| Formula | Symmetry | Case | experimental value | Method | Remark | Theoretical electronic band gap [eV] |
|---|---|---|---|---|---|---|
| Sc3AuCN | P-3m1 | - | - | r2SCAN meta-GGA | - | 0.00 |
| ilmenite-type magnesium titanate | - | at the r²SCAN equilibrium geometry | band gap 3.7 eV (geikielite) | G0W0@HSE06 | - | 6.15 |
| K2MnPu2Se6 | C2/m | - | - | r2SCAN+rVV10 | - | 0.25 |
| filled skutterudite CeFe4P12 | Im-3 | at the r²SCAN equilibrium geometry | optical gap 0.23 eV (filled skutterudite, optical) | G0W0@HSE06 | - | 0.51 |
| Y5Ir2O12 | C2/m | - | - | HSE06 hybrid DFT | - | 0.96 |
| U2N3 | P-3m1 | - | - | HSE06 hybrid DFT | - | 0.79 |
| TbVO3 | P21/c | - | - | HSE06 hybrid DFT | 4f levels left out | 2.79 |
| Cs3Ag2YF9 | P-3m1 | - | - | HSE06 hybrid DFT | - | 0.33 |
| BaV2O5(SeO3) | Pnma | on the r2SCAN structure | band gap 2.13 eV (powder, UV-vis diffuse reflectance) | G0W0@r2SCAN | - | 3.45 |
| half-Heusler HoAuSn | - | - | - | GW (G0W0@HSE06) | 4f levels left out | 0.20 |
| AgCuHgGeSe4 | I-4 | - | - | GW (G0W0@HSE06) | - | 0.58 |
| K2LiF4 | C2/m | - | - | HSE06 hybrid DFT | - | 0.11 |
| Ag2In2Se3S | C2 | - | - | GW (G0W0@r2SCAN) | - | 1.36 |
| NbV2O6 | P1 | - | - | GW (G0W0@r2SCAN) | - | 1.13 |
| IrBiAs | P21/c | - | - | GW (G0W0@HSE06) | - | 0.34 |
| Cs12PaO7 | R-3 | - | - | r2SCAN+rVV10 | - | 0.00 |
| Na3HgF6 | R3 | - | - | HSE06 hybrid DFT | - | 0.77 |
| Cu2HgSnTeS3 | Cm | - | - | GW (G0W0@HSE06) | - | 0.67 |
| Th2Se5 | Pbcn | at the r²SCAN equilibrium geometry | - | G0W0@PBE | - | 1.38 |
| Cu2O2F | C2/c | - | - | HSE06 hybrid DFT | - | 0.89 |
| silver orthophosphate | P-43n | at the r²SCAN equilibrium geometry | - | G0W0@r2SCAN | - | 2.41 |
| Sr5Si2As | I4/mcm | - | - | r2SCAN meta-GGA | - | 0.37 |
| Cu2InBS4 | I-4 | - | - | GW (G0W0@r2SCAN) | - | 2.43 |
| LaHBr2 | P63/mmc | - | - | GW (G0W0@r2SCAN) | - | 5.74 |